Compound	Symmetry	Case	lab value	Theory	Remark	Highest zone-center phonon [cm⁻¹]
CdAl₂S₄	No. 111	-	CdAl2S4 (I-4): highest zone-centre phonon = 447 cm⁻¹ (at room temperature, by Raman scattering, on a single crystal)	GGA-PBEsol	without LO-TO splitting	470
AlIn₃P₄	No. 215	-2% axial strain in the [111] direction	-	GGA-PBEsol	without LO-TO splitting	407
Rb₂CrBr₄	No. 139	-	-	r²SCAN	without LO-TO splitting	216
Zn5In2S8	I-4m2	-	-	r²SCAN	without LO-TO splitting	345
Cd2V2O7	C2/m	-	-	r²SCAN	without LO-TO splitting	933
alpha-Pt₂Si	-	-	-	HISS	without LO-TO splitting	338
CuSiO₃	No. 51	-1.5% axial strain in the [010] direction	-	r²SCAN+D3(BJ)	not the ground state; without LO-TO splitting	1094
SrPdAl₃	No. 107	-	-	DFT-LDA	without LO-TO splitting	319
Pt₂CuAl₂	No. 156	-	-	EAM (force field)	without LO-TO splitting	326
Nb5Fe	P4/mmm	-0.8% biaxial strain in the (001) plane	-	r²SCAN	without LO-TO splitting	246
Rb₂AuCl	No. 63	+1.2% axial strain in the [010] direction	-	GGA-PBEsol	without LO-TO splitting	141
D022 Pd₃In	-	+0.75% axial strain in the [110] direction	-	PET-OMat-S (machine-learned potential)	without LO-TO splitting	190